Compound  Symmetry  System  measured  Theory  Result
SiO$_2$  C2, no. 5  neutral missing oxygen atom (site 2 of 5), 36-atom supercell  -  DFT (PBEsol)  average outward relaxation of the first-neighbor shell around the defect -0.209 Å; largest displacement magnitude among host-lattice atoms 0.215 Å
Sr$_2$NCl  R$\bar{3}$m, no. 166  substitutional carbon on the nitrogen site, site fraction 1/7  -  DFT (PBE)  a 3.945 Å; c-axis length 21.29 Å; average bond length at the dopant site (6 nearest neighbors) 2.714 Å; volumetric strain based on volume per atom 1.490 %
cubic BN  -  -  band gap 6.4 eV (cubic)  PBE0@PBE  calculated largest energy gap near the Fermi level 6.497 eV; calculated energy separation between the highest filled and lowest empty states 6.497 eV
wurtzite GaP  P6$_3$mc, no. 186  -  GaP (P63mc): band gap 2.19 eV (nanostructure, film, 10 K, photoluminescence excitation)  DFT-LDA  calculated minimum direct band gap 1.196 eV
pyrite-type PdSe$_2$  -  neutral missing palladium atom, 24-atom supercell, Se-rich conditions  -  PET-OMat-S (machine-learned potential)  defect formation enthalpy ΔH$_f$ -0.07 eV
ordered Ga$_{0.25}$Al$_{0.75}$N (010)  Cm, no. 8  7.8 Å thick film  -  CHGNet 0.3.0 (machine-learned potential)  surface formation energy 1.51 J m⁻²
rock-salt TaC  -  neutral interstitial nitrogen atom, 32-atom supercell  -  DFT (PBEsol)  DOS within ~0.4 eV of E$_F$ 0.290 states/eV per atom
YScAlN$_3$  P3m1, no. 156  -  -  SevenNet-0 (machine-learned potential)  bulk modulus B 207 GPa
wurtzite InAs  P63mc  (10-10) surface, 15.1 Å film  InAs (F-43m): ionisation energy 5.3 eV (photoemission threshold)  hybrid DFT (HSE06)  E$_{vac}$ − E$_{VBM}$ 5.21 eV
HfPt2SeS4Te  Cm  -  -  r2SCAN+D3(BJ)  volumetric mass density 7.624 g/cc; ⟨d$_{NN}$⟩ 2.449 Å; a 18.36 Å; b lattice parameter 3.629 Å; c-axis length 5.914 Å; conventional unit cell angle β 92.80 deg
NbW6  C2/m  (110) surface, 8.8 Å film  -  DFT (PBEsol)  DOS within ~0.2 eV of E$_F$ 0.732 states/eV per atom
Bi$_2$Sb$_2$SeTe$_5$  C2/m, no. 12  -  -  SevenNet-0+D3(BJ) (machine-learned potential)  atomic volume 31.7 Å³/atom
ordered Zr$_{0.5}$Ti$_{0.5}$Si  P2$_1$/m, no. 11  -  -  MACE-MPA-0 (machine-learned potential)  bulk modulus B 150 GPa
W2MoSiGe5  C2  (001) surface, 13.5 Å film  -  DFT (PBE)  workfunction 4.38 eV
Cs$_2$GeCl$_6$  Fm$\bar{3}$m, no. 225  neutral missing germanium atom, 36-atom supercell  -  DFT (PBEsol)  average outward relaxation of the first-neighbor shell around the defect -0.049 Å; largest displacement magnitude among host-lattice atoms 0.715 Å
Si3Ge2C3  Fmm2  (110) surface, 9.5 Å film  -  DFT (PBEsol)  ⟨d$_{NN}$⟩ 1.948 Å; film thickness measured between the outermost atomic centers 9.419 Å; shortest interatomic distance 1.803 Å